Simulation summary

Task: estimate the GGA-PBEsol result for MgZnO2 in P3m1.
Answer: formation enthalpy -2.08 eV atom⁻¹

Task: estimate the PBE+D3 result for an isolated sheet of 2H beta-gallium(II) selenide (2-layer stack).
Answer: CBM depth below vacuum 4.00 eV
Measurements on GaSe (phase not stated) find an electron affinity of 3.35 eV.

Q: What does GGA-PBEsol give for orthorhombic ordered AgCuZn0.75Cd0.25 in Pmm2, no. 25?
A: The average DOS within approximately ±0.4 eV of the Fermi level is 0.340 states/eV per atom.

Task: estimate the GGA-PBEsol result for a (001)-oriented surface of monteponite (cadmium(II) oxide) (film 14.1 angstroms in thickness).
Answer: work function φ 5.00 eV

Q: What does GGA-PBE give for a (110)-oriented surface of tetragonal CHfNZr in P4/mmm, no. 123 (film 9.2 angstroms in thickness)?
A: The work function φ is 3.00 eV.

Q: What does optB86b-vdW give for a (110)-oriented surface of chalcopyrite zinc germanium diarsenide (film 6.1 angstroms in thickness)?
A: The CBM depth below vacuum is 4.99 eV.
As measured, ZnGeAs2 (chalcopyrite, I-42d) has an electron affinity of 4.2 eV.

Task: estimate the PBE+D3(BJ) result for an isolated sheet of Janus PtSSe (4-layer stack).
Answer: calculated band gap Eg 0.00 eV

Q: What does GGA-PBEsol give for a (001)-oriented surface of triclinic ordered PbSe0.5Te0.5 in P-1, no. 2 (film 14.5 angstroms in thickness)?
A: The surface energy per unit area is 0.39 J/m2.

Q: What does GLLB-SC give for a (100)-oriented surface of monoclinic GaInO3 (film 6.4 angstroms in thickness)?
A: The calculated band gap Eg is 4.31 eV.
Experiment gives bulk GaInO3 (β-Ga2O3 type, C2/m) a band gap of 3.3 eV (approximate).

Q: What does MACE-MPA-0 (machine-learned potential) give for the neutral point defect Nb_Al (site 2 of 5) in orthorhombic Al5NbTi2 in Pmm2, no. 25 (32-atom supercell at -3% (100) epitaxial strain ({100} in tetragonal indexing), pure-element chemical potentials)?
A: The ΔEf is 0.89 eV.

Q: What does GGA-PBE give for the point defect Zr_Hf (site 2 of 2) in triclinic ordered Hf0.75Ti0.25N in P-1, no. 2 (+1.5% equibiaxial strain in (010) ∥ cubic {110}, replacing 1 in every 12) (remark: doubtful)?
A: The ΔE_sub is -0.12 eV.

Task: estimate the GGA-PBE result for the (010) surface of PtNi2 in P21/m (4.0 Å film).
Answer: mean nearest-neighbour (NN) spacing 2.440 Å, vertical distance between the film's topmost and bottommost nuclei 2.647 Å and shortest nearest-neighbor distance 2.326 Å

Q: What does MACE-MPA-0 (machine-learned potential) give for the (110) surface of HfTaNbC3 in I4mm (4.5 Å film)?
A: The surface energy per unit area is 1.94 J/m2.

Q: What does r2SCAN+rVV10 give for an isolated sheet of orthorhombic molybdic oxide (2-layer stack)?
A: The mean nearest-neighbour (NN) spacing is 1.759 Å, the separation of the outermost nuclei along the surface normal is 13.20 Å and the average spacing between adjacent layers is 6.944 Å.

Q: What does GFN1-xTB (tight binding) give for gallium(III) arsenide?
A: The G_Hill is 23.42 GPa, the Young's modulus (Voigt–Reuss–Hill average) is 61.71 GPa, the elastic stiffness coefficient c11 is 80.93 GPa, the elastic stiffness coefficient c12 is 44.06 GPa, the elastic stiffness coefficient c44 is 27.48 GPa and the VRH Poisson's ratio is 0.318.
Experiment gives it a shear modulus of 46.6 GPa, a Young's modulus of 117 GPa, a C11 of 118.8 GPa (single crystal, 293 K, ultrasonic), a C12 of 53.2 GPa (zincblende, single crystal, pure), a C44 of 59.4 GPa (zincblende, single crystal, pure) and a Poisson's ratio of 0.244 (isotropic average of measured elastic constants).

Q: What does PET-OMat-S (machine-learned potential) give for LaPd2Sb2 in P4/nmm?
A: The formation enthalpy is -0.89 eV atom⁻¹.

Task: estimate the MEAM (force field) result for hexagonal CoMn in P-6m2, no. 187.
Answer: volume per atom 11.5 Å^3/atom

Q: What does GGA-PBE give for the point defect Mg_Li in tetragonal lithium metaaluminate in P41212, no. 92 (1 out of 8) (remark: doubtful: it includes the strain energy of another functional's geometry)?
A: The ΔE_sub is 2.04 eV.

Task: estimate the GGA-PBE result for monoclinic CNNbTa in Pm, no. 6.
Answer: average DOS within approximately ±0.4 eV of the Fermi level 0.500 states/eV per atom

Q: What does GGA-PBEsol give for orthorhombic BeSiZr in Cmcm, no. 63 (+0.75% biaxial strain in the (10-10) plane, indexed on the ordered cell)?
A: The length of lattice vector a is 3.743 Å, the cell parameter along the b axis is 6.414 Å and the lattice constant c is 7.211 Å.

Task: estimate the PBE+D3(BJ) result for monoclinic ordered W0.5Mo0.5AsI in Pm, no. 6.
Answer: length of lattice vector a 6.127 Å, cell parameter along the b axis 3.414 Å, lattice constant c 12.89 Å, theoretical density 8.440 g cm⁻³, mean nearest-neighbour (NN) spacing 2.642 Å and lattice parameter β (conventional cell) 93.96 °

Q: What does GGA-PBE give for Ge substituting for Sn (3-fold site) in MgAu2PbSn2 in R3m (7.14% Ge)?
A: The average DOS within approximately ±0.4 eV of the Fermi level is 0.377 states/eV per atom.

Q: What does r²SCAN give for the (11-20) surface of Pb5Se4Te in R-3m (8.7 Å film)?
A: The CBM depth below vacuum is 3.64 eV.

Q: What does GGA-PBE give for a (110)-oriented surface of orthorhombic Co3Pd in Pmmm, no. 47 (film 6.2 angstroms in thickness) (remark: doubtful: it includes the strain energy of another functional's geometry)?
A: The surface energy per unit area is 1.96 J/m2.